compound; space group; method; result; measured
zincblende boron phosphide; -; MS2; bulk modulus K 177 GPa; bulk modulus = 173 GPa (zinc blende, elastic measurements)
C14 Laves phase TiCr2; -; HSE; "spin magnetic moment μS on the titanium atom 1.23 μ_B; spin magnetic moment μS on the chromium atom 3.37 μ_B"; -
CuSe3Br; Pmna; r2SCAN0; calculated band gap Eg 3.0 eV; CuSe3Br (phase not stated): optical gap = 2.0 eV (single crystal, 298 K, approximate value, spectral reflectance)
CoPt3; Pm-3m; LAK; "isotropic shear modulus 83.0 GPa; isotropic modulus of elasticity E 218 GPa; Poisson coefficient ν in the isotropic approximation 0.312; stiffness matrix element C11 268 GPa; stiffness matrix element C12 156 GPa; stiffness matrix element C13 156 GPa"; C11 = 297 GPa (L12 ordered (Cu3Au type), single crystal, 300 K, inelastic neutron scattering)
Ba3ThSe7; Imm2; r²SCAN; "cell parameter a 5.856 Å; unit-cell edge length b 12.576 Å; unit-cell parameter c 9.604 Å"; -
CrB-type yttrium monosilicide; Cmcm; r2SCAN+D4; volume per atom 22 A^3/atom; -
zircon-type neodymium vanadate; -; revPBE+D3; volume per atom 15 A^3/atom; volume = 14.39 Å³/atom (diffraction)
NaGe3P3; Pmc21; r2SCAN+rVV10; cohesive energy (Ec) 3.64 eV/atom; -